[B3LYP] BaTiF6 (space group R-3m, #166): computed bandgap = 6.82 eV
[DFT-PBEsol] cubic HfO2: computed bandgap = 3.69 eV; vs lab value: HfO2 (phase not stated): band gap 5.9 eV
[DFT (LDA)] AgZn3InS5 (space group P1, #1): computed bandgap = 1.10 eV
[DFT-HSE06] Cs3RbPb4I12 (space group Pm, #6): computed bandgap = 3.16 eV
[DFT-HSE06] In3Se2S2 (space group C2/m, #12), (001)-plane biaxial strain: -4.5%: computed bandgap = 0.00 eV
[DFT (LDA)] half-Heusler ZrRuTe: computed bandgap = 1.09 eV
[DFT (LDA)] Sn6Si3Ge (space group R3m, #160), +1% [11-20] uniaxial strain, lateral dimensions fixed: computed bandgap = 0.00 eV
[GW (G0W0 from PBEsol)] HfAl3 (space group Pm-3m, #221), 12 GPa: computed bandgap = 0.00 eV; vs lab value: HfAl3 (I4/mmm) at ambient pressure: band gap 0 eV (metallic, no gap)
[mBEEF] Zn3HgW2O8 (space group P1, #1): computed bandgap = 1.48 eV
[DFT-r2SCAN] Rb2PtS2 (space group Immm, #71): computed bandgap = 1.47 eV
[MN15] Cd2BaP2 (space group I4/mmm, #139): computed bandgap = 1.72 eV; vs lab value: Cd2BaP2 (P-3m1): band gap 1.46 eV (powder, photoluminescence)
[CAM-B3LYP] B7N5P2 (space group I-4m2, #119) (remark: doubtful: the k-mesh, or the interpolation on it, may be too coarse): computed bandgap = 6.98 eV